Q: What does DFT (r2SCAN) give for Mo3Si (#140)?
A: The calculated E_gap is 0.00 eV.
When Mo3Si (Pm-3n) is measured, the band gap is 0 eV (a metal, no gap).

Q: What does hybrid DFT (HSE06) give for Gd2O9W2 (#14)?
A: The calculated E_gap is 4.74 eV.

Q: What does r2SCAN+U give for Ba2MoO4 (Immm)?
A: The calculated E_gap is 0.00 eV.

Task: estimate the hybrid DFT (HSE06) result for perovskite FeO3Yb.
Answer: calculated E_gap 3.62 eV
As measured, FeO3Yb (Pnma) has an optical gap of 2.1 eV (orthorhombic).

Task: estimate the r2SCAN+rVV10 result for Co3S5Ti (#12).
Answer: calculated E_gap 0.00 eV

Q: What does r2SCAN+U give for GaO6Sc2Ti (#146)?
A: The calculated E_gap is 1.34 eV.

Task: estimate the DFT (r2SCAN) result for Al4MnN5 (#82).
Answer: calculated E_gap 0.06 eV

Q: What does hybrid DFT (HSE06) give for Be6NP3 (#206)?
A: The calculated E_gap is 1.28 eV.

Q: What does GW (G₀W₀@HSE06) give for AgBiF4 (#141)?
A: The calculated E_gap is 6.47 eV.

Task: estimate the r2SCAN+rVV10 result for FeS6Sc2Ta (#193).
Answer: calculated E_gap 0.00 eV

Task: estimate the r2SCAN+rVV10 result for B3S6Sc (#14).
Answer: calculated E_gap 1.61 eV

Q: What does DFT (r2SCAN) give for MgMn2Pd3 (#10)?
A: The calculated E_gap is 0.00 eV.

Task: estimate the r2SCAN+rVV10 result for AlGaSe2Te (#9).
Answer: calculated E_gap 1.41 eV

Task: estimate the DFT (r2SCAN) result for Ni3W (#8).
Answer: calculated E_gap 0.00 eV

Q: What does DFT (r2SCAN) give for Au3LaO6 (#59)?
A: The calculated E_gap is 1.46 eV.

Q: What does DFT (r2SCAN) give for AlFeGa2 (#10)?
A: The calculated E_gap is 0.57 eV.